Computed values

We ran PBEsol on AsGa in P42/mnm and found that its atomic volume is 24 Å³/atom. When AsGa (F-43m) is measured, the volume is 22.59 Å³/atom (diffraction).
We ran PBEsol on ScSe2Tl in R-3m and found that its atomic volume is 25 Å³/atom.
We ran PET-OMat-S (machine-learned potential) on ordered AlP0.25Sb0.75 in Cm and found that its atomic volume is 28 Å³/atom.
When CdHg2S3 in Imm2 is calculated with PET-OMat-S (machine-learned potential), the atomic volume is 27 Å³/atom.
When C4Zr5 in R-3m is calculated with PET-OMAD-S (machine-learned potential), the atomic volume is 14 Å³/atom.
We ran PBEsol on CeRuSn in C2/m and found that its atomic volume is 22 Å³/atom.
We ran SevenNet-l3i5 (machine-learned potential) on Ag4Al in I4/m and found that its atomic volume is 17 Å³/atom.
When AgBaSb in I41md is calculated with PET-MAD-S 1.6 (machine-learned potential), the atomic volume is 32 Å³/atom. When AgBaSb (P63/mmc) is measured, the volume is 30.99 Å³/atom (diffraction).